Calculated properties

| Crystal | Symmetry | Case | Method | Volume [Å³/atom] | observed |
|---|---|---|---|---|---|
| monoclinic Ca6S5Se | C2/m, monoclinic | - | BEEF-vdW | 24.3 | - |
| rhombohedral KYS2 | R-3m, rhombohedral | - | DFT (r2SCAN) | 25.9 | volume = 25.54 Å³/atom (293 K, diffraction) |
| PdAgSn4 | P4/mmm | - | hybrid DFT (HSE06) | 24.0 | - |
| monoclinic BaPtZnIn | Cm, monoclinic | - | r2SCAN+SOC | 26.6 | - |
| tetragonal Sr4SbTe2Cl | I4/mmm, tetragonal | +2.4% (100) biaxial strain | DFT-PBEsol | 36.3 | - |
| tetragonal ScInN2 | P4mm, tetragonal | - | DFT (r2SCAN) | 12.0 | - |
| Cu2ZnSnS4 | I-42m | - | r2SCAN+D3(BJ)-ATM | 19.6 | Cu2ZnSnS4 (I-4): volume = 20.02 Å³/atom (293 K, diffraction) |
| tetragonal Ru2Al3 | I4/mmm, tetragonal | - | PET-MAD-S 1.6 (machine-learned potential) | 13.6 | - |
| NbMoAl6 | P4/mmm | - | hybrid DFT (HSE06) | 15.3 | - |
| orthorhombic HfGa5 | Cmmm, orthorhombic | - | hybrid DFT (HSE06) | 17.4 | - |
| chalcopyrite CuBS2 | - | +1% (110) biaxial strain | DFT-PBEsol | 14.0 | - |
| cubic calcium hexafluorotitanate (CaTiF6) | Fm-3m, cubic | - | DFT-PBEsol | 17.4 | CaTiF6 (R-3m): volume = 16.99 Å³/atom (diffraction) |
| LiLa2NbO6 | P21/c | - | r2SCAN+D3(BJ) | 12.7 | - |
| rhombohedral BaCaCuAl | R3m, rhombohedral | - | hybrid DFT (HSE06) | 34.5 | - |
| orthorhombic W2Co | Cmmm, orthorhombic | - | hybrid DFT (HSE06) | 13.9 | - |
| rhombohedral perovskite potassium niobate | - | - | MACE-MPA-0 (machine-learned potential) | 13.7 | KNbO3 (P4mm): volume = 12.98 Å³/atom (diffraction) |
| monoclinic PdNb2S6 | C2/m, monoclinic | - | rVV10 | 20.0 | - |
| cubic Rh3In | Pm-3m, cubic | - | r2SCAN+SOC | 15.1 | - |
| Mg7HgO8 | Pmmm | - | DFT (r2SCAN) | 10.0 | - |
| tetragonal Cu2GaBTe4 | I-4, tetragonal | uniaxial strain ∥ [100]: +1% | SevenNet-l3i5+D3(BJ) (machine-learned potential) | 24.2 | - |
| AlTlBi2 | I-42d | - | PET-MAD-S 1.6 (machine-learned potential) | 36.4 | - |
| BaIn2P2 | R-3m | - | DFT (r2SCAN) | 28.2 | BaIn2P2 (P21/m): volume = 26.92 Å³/atom (90 K, diffraction) |
| orthorhombic TaHfMo2P4 | Pmm2, orthorhombic | - | hybrid DFT (HSE06) | 15.4 | - |
| tetragonal dicobalt boride (Co2B) | I4/mcm, tetragonal | +0.8% (001) biaxial strain | MACE-MPA-0 (machine-learned potential) | 8.7 | unstrained Co2B (I4/mcm): volume = 8.85 Å³/atom (diffraction) |
| hexagonal ScBC | P63/mmc, hexagonal | - | rev-vdW-DF2 | 8.9 | - |
| orthorhombic potassium bromide (KBr) | Cmcm, orthorhombic | - | DFT (r2SCAN) | 44.8 | KBr (Fm-3m): volume = 35.69 Å³/atom (diffraction) |
| tetragonal NaAgS | P4/nmm, tetragonal | - | PET-OMAD-S (machine-learned potential) | 19.2 | - |
| orthorhombic Sr2Ag2AsPO8 | Amm2, orthorhombic | - | DFT-PBEsol | 14.4 | - |
| monoclinic Tl2SnPbS3 | Cm, monoclinic | - | DFT (r2SCAN) | 28.2 | - |
| tetragonal Mg2AgAlTe4 | I-42m, tetragonal | - | DFT (LDA) | 30.6 | - |
| trigonal SrZn2As2 | P-3m1, trigonal | - | SevenNet-0 (machine-learned potential) | 23.2 | - |
| orthorhombic Ba2CuO3 | Immm, orthorhombic | uniaxial strain ∥ [001]: +1% | hybrid DFT (HSE06) | 17.0 | - |